Simulation summary

* MgF<sub>2</sub> (magnesium fluoride) (space group #74), initial structure: Imma: PBE volume 18.8 Å³/atom; vs expt.: MgF2 (P42/mnm): volume 10.88 Å³/atom (diffraction)